monoclinic LiMo2O4 (space group Cc) | r²SCAN+U | energy gain of the most stable altermagnetic configuration over the lowest non-altermagnetic one: -2.3 meV per magnetic atom
triclinic HfInPSe6 (space group P1) | r²SCAN+rVV10 | theoretical band gap: 0.80 eV
cubic Ca2Si | derived from diffusion Monte Carlo on cohesion (with LDA's fixed nodes) and from the RPA on formation and cohesion (on r²SCAN's orbitals) | RPA underestimation of the cohesive energy: 0.22 eV per atom
Na2BeO2 (space group P21/c) | r2SCAN | V/N: 11.6 Å³ per atom [expt.: Na2BeO2 (P21): volume 11.89 Å³/atom (diffraction)]
monoclinic CoF7MnY (space group P21/c) | r²SCAN+U | largest atomic magnetic moment: 4.25 μB | magnetization: 0.00 T | energy gain of the FM state over the most stable alternative spin configuration: -15 meV per magnetic atom
hexagonal Ge6Nb (space group P6/mmm) | r2SCAN | theoretical band gap: 0.00 eV
monoclinic CoP2 (space group P21/c) | r2SCAN | V/N: 12.9 Å³ per atom
monoclinic Ga2HfN5Ta (space group Cm) | r2SCAN | ΔE_f: -1.05 eV per atom
monoclinic BiIn5Se (space group P21/m) | r²SCAN+rVV10 | density: 7.23 g/cc | decomposition energy (negative if stable): 49 meV/atom | cohesive energy per atom: 2.79 eV per atom | electronic DOS g(E_F): 0.32 per eV per atom
trigonal AlNbO6Pt (space group P312) | r2SCAN | V/N: 10.2 Å³ per atom
ThMnAlGe (space group Cmcm) | r2SCAN | net magnetic moment μ: 0.00 μ_B/atom
Fe3GaVO8 (space group Cm) | r²SCAN+U | largest atomic magnetic moment: 3.97 μB | magnetization: 0.47 T | energy gain of the FM state over the most stable alternative spin configuration: -105 meV per magnetic atom
cubic Cl12Cr3MgRb4 (space group Im-3) | r²SCAN+rVV10 | density: 3.22 g/cc | cohesive energy per atom: 3.56 eV per atom
Cs2SrSi4 (space group R3) | r2SCAN | net magnetic moment μ: 0.00 μ_B/atom
monoclinic AlNZn (space group Pm) | r2SCAN | density: 4.84 g/cc | decomposition energy (negative if stable): 53 meV/atom | cohesive energy per atom: 4.32 eV per atom | electronic DOS g(E_F): 0.09 per eV per atom
orthorhombic MoO7ScV (space group Pnma) | r²SCAN+rVV10 | V/N: 18.4 Å³ per atom